rock salt ZrN by PBEsol → V/N 12 Å³ per atom; vs observed: volume = 11.99 Å³/atom (diffraction)
tantalum vanadium oxide TaVO$_5$ in #10, at 15 gigapascals by PBEsol → V/N 11 Å³ per atom; vs observed: TaVO5 (Pnma) at ambient pressure: volume = 16.19 Å³/atom (diffraction)
strontium aluminum silicide SrAl$_2$Si$_2$ in #164 by optB86b-vdW → V/N 22 Å³ per atom
δ-WN, uniaxial strain ∥ [1-100]: +1% by PET-OMat-S (machine-learned potential) → V/N 10 Å³ per atom; vs observed: unstrained WN (P-6m2): volume = 10.23 Å³/atom (diffraction)
Mg2SnGeN4 in Pc, +1.5% biaxial strain in the (100) plane by PET-MAD-S 1.6+D3(BJ) (machine-learned potential) → V/N 13 Å³ per atom
Ba3Hf2ZrO9 in P-3m1 by MACE-MPA-0 (machine-learned potential) → V/N 15 Å³ per atom
hafnium tin selenide HfSn$_3$Se$_8$ in #221, at 4 gigapascals by PBEsol → V/N 23 Å³ per atom
nickel iron antimonide NiFeSb in #216 by PBEsol (remark: not the ground state) → V/N 16 Å³ per atom
TlLuSeTe in #160 by PBE → V/N 31 Å³ per atom
PbZrO3 in Amm2, +0.8% biaxial strain in the (010) plane by PET-OMat-S (machine-learned potential) → V/N 15 Å³ per atom; vs observed: unstrained PbZrO3 (Amm2): volume = 14.36 Å³/atom (diffraction)
platinum nickel germanide PtNiGe$_2$ in #14, uniaxial strain ∥ [001]: -1.2% by PBEsol → V/N 15 Å³ per atom
hafnium tungsten sulfide HfWS$_5$ in #107 by PBE → V/N 35 Å³ per atom
CoFeSeTe in #25, -2.25% (001) biaxial strain by rev-vdW-DF2 → V/N 19 Å³ per atom
gallium aluminum nitride Ga$_3$AlN$_4$ in #8, uniaxial strain ∥ [001]: -3% by GFN1-xTB (tight binding) → V/N 13 Å³ per atom
rock salt TiN in #225, uniaxial strain ∥ [001]: +1% by GFN1-xTB (tight binding) → V/N 9 Å³ per atom; vs observed: unstrained TiN (Fm-3m): volume = 9.49 Å³/atom (diffraction)
Ga2O3 in Ia-3 by r2SCAN → V/N 10 Å³ per atom; vs observed: Ga2O3 (C2/m): volume = 10.44 Å³/atom (273 K, diffraction)
Ni in #225 by LDA → V/N 10 Å³ per atom; vs observed: volume = 10.94 Å³/atom (293 K, diffraction)
NbW$_2$GeSi$_5$ in #107 by PBE → V/N 14 Å³ per atom
Ta2RuNiSi2 in R-3m by PBEsol → V/N 16 Å³ per atom
tantalum nitride TaN in #109, +2% (001) biaxial strain by SevenNet-0+D3(BJ) (machine-learned potential) → V/N 11 Å³ per atom; vs observed: unstrained TaN (P6/mmm): volume = 11.31 Å³/atom (diffraction)
beta-Si$_3$N$_4$ by GFN1-xTB (tight binding) → V/N 11 Å³ per atom; vs observed: volume = 10.39 Å³/atom (200 K, diffraction)
rock salt AlAs in #225 by PBEsol → V/N 18 Å³ per atom; vs observed: AlAs (F-43m): volume = 22.67 Å³/atom (diffraction)
stannite-type ZnCu$_2$GeSe$_4$ by PBE → V/N 23 Å³ per atom; vs observed: volume = 21.73 Å³/atom (diffraction)
LiIn in Pm-3m by MACE-MPA-0 (machine-learned potential) → V/N 20 Å³ per atom; vs observed: LiIn (Fd-3m): volume = 19.53 Å³/atom (diffraction)
gallium scandium nitride GaSc$_5$N$_6$ in #187, uniaxial strain ∥ [0001]: +3% by PET-OMat-S (machine-learned potential) → V/N 13 Å³ per atom
Pb2ZrTiO6 in Amm2, +1% uniaxial strain along [010] by PET-OMat-S (machine-learned potential) → V/N 14 Å³ per atom
CrCeAsS in #129 by PET-OMat-S (machine-learned potential) → V/N 21 Å³ per atom
GeSi$_2$O$_6$ in #5 by rigid-ion Morse (force field) → V/N 14 Å³ per atom
Cu6MnO8 in Fm-3m by PBE+U → V/N 13 Å³ per atom
indium gallium aluminum selenide InGa$_2$AlSe$_6$ in #146 by PBEsol → V/N 22 Å³ per atom
indium aluminum nitride In$_5$AlN$_6$ in #115 by PET-MAD-S 1.6 (machine-learned potential) → V/N 15 Å³ per atom
NiRhAsBi in P3m1 by PBEsol → V/N 18 Å³ per atom